Calculations on a Zn_Au center in fluorite-type Al2Au (1 in 8) with GGA-PBEsol yield a N(E) within ~0.4 eV of EF of 0.272 states/eV per atom. With vdW-DF-cx, we obtain for the (11-20) surface of NiPt (P-6m2) (6.7 Å film) an E_vac − EF of 4.88 eV. With DFT-LDA, we obtain for an ultrathin sheet of NbWS4 (Cm) (2 layers) a N(E) within ~0.2 eV of EF of 0.451 states/eV per atom. Calculations on the (001) surface of PdAs2 (Pa-3) (12.0 Å film) with r²SCAN yield an E_vac − EF of 5.11 eV. With GGA-PBEsol, we obtain for the (110) surface of B2 NiAl (12.1 Å film) a N(E) within ~0.2 eV of EF of 0.434 states/eV per atom. With HSE06+D3(BJ), we obtain for the (11-20) surface of wurtzite LiCl (11.8 Å film) a conduction band minimum below the vacuum level of 1.43 eV. Calculations on MgSc (P4/mmm) with DFT-LDA yield an atomic volume of 21.7 Å3/atom. In the lab, GaF3 (R-3c) shows a formation enthalpy of -1163.2 kJ/mol (298 K). With DFT-LDA, we obtain for GaF3 (R-3c) a heat of formation of -2.79 eV atom⁻¹. Calculations on Ge4Bi3SbSe10 (Pm) with PET-OMat-S (machine-learned potential) yield a heat of formation of -0.25 eV atom⁻¹. Calculations on Ga2NP (P3m1) with GGA-PBEsol yield a N(E) within ~0.4 eV of EF of 0.078 states/eV per atom, a GH of 56.09 GPa, an aggregate Young's modulus Y (VRH) of 144.2 GPa, an elastic modulus C11 of 178.5 GPa, an elastic modulus C12 of 81.24 GPa and an elastic modulus C13 of 59.58 GPa. With vdW-DF-cx, we obtain for Ta substituting for Hf (8-fold site) in Hf3TiO8 (Fmm2) (1 in 6) (remark: doubtful) a total magnetic moment per cell of 1 μB. Calculations on a neutral Si vacancy in Sr2Ni2SiGe (Pmm2) (24-atom cell) with GGA-PBEsol yield a N(E) within ~0.4 eV of EF of 0.752 states/eV per atom. When SnO2 (P42/mnm) is measured, the ionisation energy is 8.6 eV. Calculations on the (100) surface of rutile SnO2 (P42/mnm) (9.5 Å film) with HSE06@PBE yield an ionization potential of 9.33 eV. With GGA-PBEsol, we obtain for Cd6Se2STe3 (P31m) a calculated density of 5.670 g/cm³, a nearest-neighbor distance averaged over all atoms of 2.633 Å, a unit-cell edge length a of 7.640 Å, a c-axis length of 7.225 Å, an average distance from S to its 4 nearest neighbors of 2.564 Å and an average distance from Se to its 4 nearest neighbors of 2.675 Å. Calculations on the (11-20) surface of Ga2Al3As5 (Cm) (4.0 Å film) with HSE yield a conduction band minimum below the vacuum level of 3.43 eV. Calculations on the (11-20) surface of NaYS2 (R-3m) (7.9 Å film) with r²SCAN yield an ionization potential of 5.21 eV. Calculations on a V_Sc^× center (site 2 of 2) in Sc2InGaO6 (R3) (40-atom cell) with GGA-PBEsol yield a total magnetic moment per cell of 2.998 μB and a largest atomic spin magnetic moment of 0.428 μB. With GGA-PBEsol, we obtain for a Cu_Cr center in NbCrN (P4/nmm) (under -1.2% of biaxial strain in the (001) plane, 25% Cu) a N(E) within ~0.4 eV of EF of 0.475 states/eV per atom. Calculations on a C_N center (next to 3 Al and 1 In) in InAl2N2P (P3m1) (25% C) with GGA-PBEsol yield a N(E) within ~0.4 eV of EF of 0.189 states/eV per atom. With SCAN, we obtain for a Bi_Ge center in MnGeO3 ilmenite (1 in 8) (remark: doubtful: it includes the strain energy of another functional's geometry) a substitutional energy of 3.87 eV. Calculations on AlGaN2 (Pmn21) with PET-OMat-S (machine-learned potential) yield an atomic volume of 11.2 Å3/atom. Calculations on HfC (P63mc) with GGA-PBE yield a unit-cell edge length a of 3.664 Å and a c-axis length of 10.82 Å. Calculations on the (111) surface of fluorite-type CoSi2 (Fm-3m) (15.5 Å film) with GGA-PBE yield a N(E) within ~0.2 eV of EF of 0.472 states/eV per atom. With GGA-PBE, we obtain for the (100) surface of Sc3In2N5 (C2/m) (18.4 Å film) (remark: doubtful: it includes the strain energy of another functional's geometry) a surface energy per unit area of 2.19 J/m^2. Calculations on CdHgZnTe3 (Imm2) with GGA-PBEsol yield a unit-cell edge length a of 4.476 Å, a unit-cell parameter b of 4.483 Å, a c-axis length of 19.10 Å, a calculated density of 6.595 g/cm³, a nearest-neighbor distance averaged over all atoms of 2.723 Å and a separation of the closest pair of atoms of 2.651 Å. Calculations on ZrCuSi2 (P4/nmm) with GGA-PBEsol yield a N(E) within ~0.4 eV of EF of 0.345 states/eV per atom. Calculations on an ultrathin sheet of GeSb2S2Te2 with DFT-LDA (remark: doubtful) yield an ionization potential of 5.14 eV. With MACE-MPA-0 (machine-learned potential), we obtain for a neutral C interstitial in NiAl7 (C2/m) (32-atom cell, from the pure elements) a defect formation energy of 0.94 eV. Calculations on ZrMo3Se3Te5 (Pm) with PBE+D3(BJ) yield an atomic volume of 23.2 Å3/atom. With r²SCAN, we obtain for Cs3RbH4 (Pm-3m) an atomic volume of 31.3 Å3/atom. Experimentally, MnBi2Te4 (R-3m) has a band gap of 0.17 eV (single crystal, 30 K, infrared interband onset). With rSCAN, we obtain for MnBi2Te4 (R-3m) a computed bandgap energy of 0.55 eV. Calculations on a neutral Cd vacancy in CdO (F-43m) (32-atom cell, O-rich) with DFT-LDA (remark: doubtful: it includes the strain energy of another functional's geometry) yield a defect formation energy of 3.25 eV.